Simulation summary

## ZrTiCl6 (C2)
r²SCAN+rVV10 results
net magnetic moment μ: 0.0 Bohr magnetons per atom

## Mo5O14Cl2 (Cm)
r²SCAN+rVV10 results
rigidity modulus: 32 GPa
elastic modulus (E): 75 GPa

## MoRhSi (Pnma), nonmagnetic calculation
r2SCAN results
E_f: -0.6 eV/atom

## Li3MoCl6 (R3m)
r²SCAN+D4 results
E_f: -1.7 eV/atom

## Ag2MnSe2 (P-3m1)
r²SCAN+rVV10 results
site magnetic moment (max.): 4.46 μB
magnetization: 0.00 T
magnitude of the spin polarisation P at the Fermi energy: 0.0 %
energy of the lowest non-ferromagnetic order relative to the ferromagnetic state: -9 meV per magnetic atom

## TiS2 (P-3m1)
PBE results
computed E_gap: 0.0 eV
measured: band gap = 0.17 eV (1T)

## La2ZnTiO6 (C2/m)
HSE06 results
computed min. direct gap: 4.86 eV
ρ_calc: 6.59 g/cm^3
decomposition energy ΔEd (compound minus competing phases): 36 meV per atom
measured: La2ZnTiO6 (P21/c): band gap = 3.9 eV (powder, diffuse reflectance)

## marcasite-type RuTe2 (Pnnm)
HSE06 results
computed E_gap: 1.1 eV
measured: RuTe2 (phase not stated): band gap = 0.25 eV

## CsH (Ibam)
HSE06 results
computed min. direct gap: 3.52 eV
measured: CsH (Fm-3m): band gap = 4.4 eV (at zero pressure)

## LiCaRhCl6 (P-31c)
r2SCAN results
E_f: -1.7 eV/atom

## Cs3AgI4 (P-421c)
r²SCAN+rVV10 results
volume per atom: 45 Å^3/atom

## NO2 (P-1)
r²SCAN+D4 results
volume per atom: 13 Å^3/atom
measured: NO2 (P21/c): volume = 13.54 Å³/atom (228 K, diffraction)

## K2Na3Mn2I9 (R3)
r2SCAN results
volume per atom: 46 Å^3/atom

## Co3ZnN (Pm-3m)
r2SCAN results
bulk modulus: 218 GPa

## NiTcF6 (P21/c)
r²SCAN+U results
FM stabilisation energy with both spin configurations on a common structure: -21.4 meV per magnetic atom
Δ(E_AFM − EFM) per +1% volumetric strain: 1.92 meV per magnetic atom
FM/AFM ratio of local magnetic moment magnitudes: 1.02
(V_↑↑ − V_↑↓)/V_↑↓: 1.71 %
magnitude of the change in the energy difference between parallel and antiparallel spin configurations on 1% volume expansion: 1.92 meV per magnetic atom
absolute volumetric strain at which the two magnetic states would have equal energy: 9.9 %

## YThPt2 (Amm2)
r2SCAN results
net magnetic moment μ: 0.0 Bohr magnetons per atom